compound & symmetry & method & atomic volume [Å³ per atom] & lab value \\
\hline
BiAg4Li8Sb3 & P-43m & r2SCAN+rVV10 & 18.2 & - \\
ZrN & P-3m1 & PBEsol & 11.8 & ZrN (Fm-3m): volume 11.99 Å³/atom (diffraction) \\
MgZnSi2P4 & I-4 & r2SCAN+rVV10 & 19.8 & - \\
AlMgCaNaS4 & Pc & r2SCAN & 24.2 & - \\
HfTiAl5Si & Pmm2 & r2SCAN & 15.8 & - \\
OsAsSe & P2_1/c & r2SCAN+rVV10 & 17.8 & - \\
LuYO4 & Cm & r2SCAN & 12.5 & - \\
Al4Ca3 & Immm & r2SCAN+rVV10 & 25.1 & - \\